DFT results

PdAuAgIn intermetallic (F4̄3m) by MACE-MPA-0 (machine-learned potential) (remark: without LO-TO splitting) => highest optical phonon frequency at Γ 140 1/cm
Bi₃Te₂Se (P3m1) by PET-MAD-S 1.6+D3(BJ) (machine-learned potential) (remark: without LO-TO splitting) => highest optical phonon frequency at Γ 160 1/cm
TaNb2P3 (P-6m2) by PET-OMAD-S (machine-learned potential) (remark: without LO-TO splitting) => highest optical phonon frequency at Γ 393 1/cm
iridium platinum nickel silicide IrPtNi₂Si₄ (Pm) by PET-OMat-S (machine-learned potential) (remark: without LO-TO splitting) => highest optical phonon frequency at Γ 407 1/cm
AgBiPCl, 2D slab, both in-plane lattice constants changed by -1% by DFT (LDA) (remark: without LO-TO splitting) => highest optical phonon frequency at Γ 318 1/cm
NbCo₆Ge₃Si₃ (P6mm) by MACE-MPA-0 (machine-learned potential) (remark: without LO-TO splitting) => highest optical phonon frequency at Γ 385 1/cm
half-Heusler TiPtGe, +0.5% (111) biaxial strain by DFT-PBE (remark: without LO-TO splitting) => highest optical phonon frequency at Γ 236 1/cm
Ag₄PdNiSn₂ intermetallic (Pm) by SevenNet-0 (machine-learned potential) (remark: without LO-TO splitting) => highest optical phonon frequency at Γ 166 1/cm
WZ InP by DFT (LDA) (remark: without LO-TO splitting) => highest optical phonon frequency at Γ 335 1/cm; vs experimental value: InP (zincblende, F-43m): highest zone-centre phonon = 308.2 cm⁻¹ (4.2 K, quoted from earlier work)
LiO4I (I41/a) by DFT-PBEsol (remark: without LO-TO splitting) => highest optical phonon frequency at Γ 788 1/cm
beryllium zinc oxide BeZnO₂ (P3m1), -0.75% (0001) biaxial strain by DFT-PBE (remark: without LO-TO splitting) => highest optical phonon frequency at Γ 823 1/cm
rubidium potassium cadmium fluoride RbKCd₂F₆ (Fm3̄m) by DFT-PBE (remark: without LO-TO splitting) => highest optical phonon frequency at Γ 474 1/cm
sodium ytterbium selenide NaYbSe₂ (R3̄m), under uniaxial strain of -3% in the [11̄00] direction by DFT-PBE (remark: without LO-TO splitting) => highest optical phonon frequency at Γ 187 1/cm; vs experimental value: unstrained NaYbSe2 (R-3m): highest zone-centre phonon = 172.8 cm⁻¹ (single crystal, 3.3 K, Raman)
magnesium zinc oxide MgZnO₂ (P3m1), under uniaxial strain of -2% in the [0001] direction by DFT-PBEsol (remark: without LO-TO splitting) => highest optical phonon frequency at Γ 541 1/cm
Mn₃Co₃Pt₂ intermetallic (P4mm) by PET-OMat-S (machine-learned potential) (remark: not the ground state; without LO-TO splitting) => highest optical phonon frequency at Γ 252 1/cm
MoSSe (P3̄m1), -4.5% biaxial strain parallel to (0001), zero out-of-plane strain by PBE+D3(BJ) (remark: without LO-TO splitting) => highest optical phonon frequency at Γ 459 1/cm; vs experimental value: MoSSe (Janus 2H-type monolayer, P3m1): highest zone-centre phonon = 444 cm⁻¹ (monolayer, 10 K, Raman)